Computed values

| formula | symmetry | system | theory | remark | result | experiment |
|---|---|---|---|---|---|---|
| ordered Sn0.5Ge0.5O | P4/nmm, #129 | - | r2SCAN+rVV10 | - | harmonic mean of the directional hole effective masses 0.880 m₀ | - |
| SnMgO2 (tin magnesium oxide) | P4mm, #99 | - | r2SCAN+D3(BJ) | - | formation energy -1.92 eV atom⁻¹ | - |
| ordered TiGe0.25Si1.75 | C2, #5 | +1.2% [001] uniaxial strain | PBEsol | - | electronic density of states near the Fermi level (within about 0.4 eV) 0.378 states/eV per atom | - |
| iron ditelluride | P-3m1, #164 | - | PBE | not the ground state | electronic density of states near the Fermi level (within about 0.2 eV) 1.141 states/eV per atom; average band velocity magnitude at EF 2.468 10⁵ m/s; spin polarisation of the electronic states near the Fermi level -66.45 %; maximum local spin moment 1.214 μB | - |
| Fe2CoNi intermetallic | P4/mmm, #123 | biaxial ε∥ = -1.5%, (001) plane | LDA | - | calculated E_gap 0.00 eV | - |
| LaBaAlTiO6 | F-43m | - | SCAN | doubtful | harmonic mean of the directional hole effective masses 1.081 m₀ | - |
| ordered Cd0.5Hg0.5S0.875Se0.125 | Pm, #6 | - | SevenNet-0 (machine-learned potential) | - | lowest zone-centre optic mode frequency (negative when imaginary) 17.32 cm-1 | - |
| stannic oxide | P3221, #154 | - | PET-MAD-S 1.6 (machine-learned potential) | - | volume 16.8 Å^3/atom | SnO2 (P42/mnm): volume = 11.91 Å³/atom (diffraction) |